DFT results

Ga5P3As2 (R3m) / HSE06+D3(BJ) / calculated band gap 1.71 eV; vs expt.: GaAs0.4P0.6 (alloy, F-43m): band gap = 2.1 eV (300 K)
Mn2AsPS6, sheet, +6% biaxial strain in its plane / SCAN / calculated band gap 0.22 eV